Simulation summary

Co4B6O13 (space group I-43m), Bi_Co, 1 out of 8 by r²SCAN+rVV10 (remark: not the ground state; doubtful: the run may have ended in a false, metastable or unconverged electronic or spin state) => calculated largest Eg near the Fermi energy 1.121 eV, calculated occupied-unoccupied gap 0.000 eV
LiTaO3 (lithium metatantalate) (space group P-1) by DFT-LDA => calculated largest Eg near the Fermi energy 4.221 eV, calculated occupied-unoccupied gap 4.221 eV; vs experiment: LiTaO3 (R3c): band gap 4.7 eV
rutile germanium oxide (space group P4_2/mnm), Au_Ge, 1 out of 16 by HISS => calculated largest Eg near the Fermi energy 2.908 eV, calculated occupied-unoccupied gap 2.908 eV, net magnetic moment of the simulation cell (spin only) 1 μ_B, largest on-site spin moment 0.488 μ_B; vs experiment: undoped GeO2 (rutile, P42/mnm): optical gap 5.35 eV (direct-allowed transition)
Rb2TeN2 (space group C2/c) by r²SCAN0 => calculated largest Eg near the Fermi energy 3.505 eV, calculated occupied-unoccupied gap 3.505 eV
Mg2Pb5S4Se3 (space group R3m) by HSEsol => calculated largest Eg near the Fermi energy 0.730 eV, calculated occupied-unoccupied gap 0.730 eV
Ti2Si3C5 (space group Imm2), neutral Si_Ti, 50-site supercell by PBE0 => calculated largest Eg near the Fermi energy 2.498 eV, calculated occupied-unoccupied gap 2.498 eV
Ca3Mn2O7 (space group Cmc21), Cr substituting for Mn, 1 in 8 by r²SCAN0 (remark: not the ground state; doubtful: the cell isn't fully relaxed) => calculated largest Eg near the Fermi energy 2.794 eV, calculated occupied-unoccupied gap 2.794 eV, net magnetic moment of the simulation cell (spin only) 23 μ_B, largest on-site spin moment 2.713 μ_B; vs experiment: undoped Ca3Mn2O7 (Cmc21): band gap 1.29 eV (polycrystal, 295 K, diffuse reflectance)
BSi2P (space group I-42d), As_P, 1 out of 16 by r²SCAN+D3(BJ)-ATM => calculated largest Eg near the Fermi energy 0.500 eV, calculated occupied-unoccupied gap 0.500 eV
Mg2SiO4 (space group Fd-3m), Te substituting for Mg, 1 in 8 by BEEF-vdW => calculated largest Eg near the Fermi energy 2.809 eV, calculated occupied-unoccupied gap 2.809 eV; vs experiment: undoped Mg2SiO4 (forsterite, Pnma): band gap 8.8 eV
Rb2ZnGeSe4 (space group I-42m), P_Se, 1 out of 16 by DD-r²SCANH => calculated largest Eg near the Fermi energy 1.991 eV, calculated occupied-unoccupied gap 1.991 eV, net magnetic moment of the simulation cell (spin only) 1 μ_B, largest on-site spin moment 0.462 μ_B
In5P4Sb (space group Cm) by PBE0+SOC => calculated largest Eg near the Fermi energy 1.258 eV, calculated occupied-unoccupied gap 1.258 eV
Bi4STe5 (space group P1), Sb_Te (site 5 of 5), 1 out of 15 by r²SCAN+D3(BJ) => calculated largest Eg near the Fermi energy 0.367 eV, calculated occupied-unoccupied gap 0.000 eV
SrCu2O4 (space group I4_1/a) by DFT (PBEsol) => calculated largest Eg near the Fermi energy 0.754 eV, calculated occupied-unoccupied gap 0.754 eV
GaAl2PSb2 (space group P1) by PBE0 => calculated largest Eg near the Fermi energy 1.444 eV, calculated occupied-unoccupied gap 1.444 eV
NaH2S2O4 (space group C2) by r²SCAN+D3(BJ)-ATM => calculated largest Eg near the Fermi energy 3.908 eV, calculated occupied-unoccupied gap 3.908 eV
B5P2As2Sb (space group R3m), Bi_As (site 2 of 2), 1 out of 6 by B3LYP => calculated largest Eg near the Fermi energy 1.616 eV, calculated occupied-unoccupied gap 1.616 eV
PbSe3 (space group Pnma) by PBE0 => calculated largest Eg near the Fermi energy 0.988 eV, calculated occupied-unoccupied gap 0.988 eV
WMo3Se4Te4, two-dimensional (2D) nanosheet by HSEsol => calculated largest Eg near the Fermi energy 1.796 eV, calculated occupied-unoccupied gap 1.796 eV
wurtzite magnesium telluride by r²SCANh => calculated largest Eg near the Fermi energy 3.680 eV, calculated occupied-unoccupied gap 3.680 eV; vs experiment: band gap 3.49 eV (β, wurtzite, direct)
Mg2GeO4 (magnesium orthogermanate) (space group R-3), neutral v_Mg (site 2 of 2), 42-site supercell by hybrid DFT (HSE06) => calculated largest Eg near the Fermi energy 4.992 eV, calculated occupied-unoccupied gap 4.992 eV; vs experiment: Mg2GeO4 (spinel, Fd-3m): optical gap 5.1 eV (film, spectroscopic ellipsometry)
GaAsS3Se (space group P1) by MGGAC => calculated largest Eg near the Fermi energy 2.229 eV, calculated occupied-unoccupied gap 2.229 eV
GaAlSb2 (space group Pmm2) by DFT-LDA => calculated largest Eg near the Fermi energy 0.475 eV, calculated occupied-unoccupied gap 0.475 eV
WMoSSe3 (space group Pmm2), Sb substituting for S, 1 in 8 by HSE06+D3(BJ) => calculated largest Eg near the Fermi energy 0.930 eV, calculated occupied-unoccupied gap 0.000 eV
Mg3BN3 (magnesium boronitride) (space group P6_3/mmc), substitutional vanadium on the Mg site (3-fold site), 1 out of 24 by hybrid DFT (HSE06) => calculated largest Eg near the Fermi energy 1.425 eV, calculated occupied-unoccupied gap 0.968 eV, net magnetic moment of the simulation cell (spin only) 3 μ_B, largest on-site spin moment 2.003 μ_B
Ag4HgGe2S7 (space group Cc) by r²SCAN+D3(BJ)-ATM => calculated largest Eg near the Fermi energy 0.925 eV, calculated occupied-unoccupied gap 0.925 eV
CdHgZnS3 (space group Pmm2) by DD-RSH-CAM => calculated largest Eg near the Fermi energy 2.090 eV, calculated occupied-unoccupied gap 2.090 eV
Sb2Se2Te (space group R-3m), As substituting for Se, 1 in 14 by DFT (r2SCAN) => calculated largest Eg near the Fermi energy 0.431 eV, calculated occupied-unoccupied gap 0.000 eV
Y3Sc2InN6 (space group Cm), Ti_Y (site 2 of 3), 1 out of 6 by DFT (PBEsol) => calculated largest Eg near the Fermi energy 0.496 eV, calculated occupied-unoccupied gap 0.000 eV
CaCrF5 (space group C2/c) by optPBE-vdW => calculated largest Eg near the Fermi energy 1.289 eV, calculated occupied-unoccupied gap 1.289 eV
CaV2O6 (space group C2/m), Cd substituting for V, 1 in 6 by DFT (PBEsol) => calculated largest Eg near the Fermi energy 2.126 eV, calculated occupied-unoccupied gap 0.063 eV
Cd3ZnS2Se2 (space group Cmm2), neutral Cd_Zn, 32-site supercell by hybrid DFT (HSE06) => calculated largest Eg near the Fermi energy 1.875 eV, calculated occupied-unoccupied gap 1.875 eV
K2TaNbO6 (space group Imm2), Sr_K, 1 out of 8 by hybrid DFT (HSE06) => calculated largest Eg near the Fermi energy 3.233 eV, calculated occupied-unoccupied gap 0.000 eV; vs experiment: undoped KTa0.5Nb0.5O3 (alloy): band gap 3.6 eV